Crystal & Symmetry & measured & Method & Result \\
\hline
Li$_2$SnCl$_6$ & No. 225 & - & DFT (PBEsol) & crystallographic density D$_x$ 2.553 g/cc; mean NN distance 2.642 angstrom; unit cell dimension a 9.649 angstrom; average of the 12 shortest interatomic distances from the Li site 3.411 angstrom \\
ZnSnN$_2$ & No. 216 & - & DFT (PBE) & crystallographic density D$_x$ 6.247 g/cc; mean NN distance 2.062 angstrom; unit cell dimension a 9.663 angstrom \\
rhombohedral BaTiO$_3$ & - & a = 5.654, c = 6.953 Å (diffraction); BaTiO3 (phase not stated): density 5.9 g/cm³ (described as isotropic) & DFT (PBE) & crystallographic density D$_x$ 5.720 g/cc; mean NN distance 2.058 angstrom; unit cell dimension a 5.748 angstrom; length of lattice vector c 7.097 angstrom; shortest Ti–X distance (X any atom) 1.872 angstrom \\
ZnN$_2$H$_4$Se & No. 4 & ZnN2H4Se (hexagonal): density 2.66 g/cm³ (calculated from lattice parameters, X-ray density) & DFT (PBEsol) & crystallographic density D$_x$ 3.334 g/cc; mean NN distance 1.339 angstrom; unit cell dimension a 3.871 angstrom; unit-cell edge length b 6.386 angstrom; length of lattice vector c 7.214 angstrom; β angle of the conventional unit cell 99.89 ° \\